First-principles data

Crystal & Symmetry & System & Method & Remark & Result & lab value \\
\hline
W$_3$Ge$_2$Si$_4$ & Cm, #8 & under 2 GPa & LDA & - & volume 14 Å3/atom & - \\
BaCuSnO$_4$ & I4mm, #107 & - & PBE+D3 & doubtful: it includes the strain energy of another functional's geometry & formation enthalpy -1.4 eV/atom & - \\
CdCu3S4 & Amm2 & - & PBEsol & - & volume 19 Å3/atom & - \\
MgCdZnO$_3$ & P3m1, #156 & +4.5% strain along the [0001] axis, no transverse cell relaxation & HSE06@PBE & - & calculated minimum direct band gap 1.796 eV & - \\
InAlBi$_2$ & R3m, #160 & - & revTPSS & doubtful & mean density of states in a window of roughly ±0.2 eV centred on E$_F$ 0.045 states/eV per atom & - \\
PdNiGeSi & Pm & - & LDA & - & mean density of states in a window of roughly ±0.4 eV centred on E$_F$ 0.292 states/eV per atom & - \\
niobium(III) nitride & P6$_3$mc, #186 & - & MS2 & doubtful: it includes the strain energy of another functional's geometry & ΔE relative to P63/mmc (form 1) 246.2 meV per atom & - \\
CdZnO$_2$ & P3m1, #156 & -1% (0001) biaxial strain & PBEsol & - & E$_{strained}$ − E$_{unstrained}$ 1.369 meV per atom; direction-averaged in-plane stress σ$_{ip}$ (positive for tension) -1.430 GPa & - \\
WSSe & P$\bar{6}$m2, #187 & - & HSE03 & - & calculated minimum direct band gap 1.289 eV & WSSe (alloy, P63/mmc): optical gap 1.77 eV (1 layer, micro-photoluminescence peak) \\
ScLiF$_4$ & R$\bar{3}$m, #166 & - & PW91 & doubtful: it includes the strain energy of another functional's geometry & formation enthalpy -3.5 eV/atom & - \\
MgPbO2 & P4/nmm & - & vdW-DF-cx & - & volume 18 Å3/atom & - \\
wurtzite boron monophosphide & - & - & GFN1-xTB (tight binding) & - & single-crystal elastic constant C44 114.1 GPa & - \\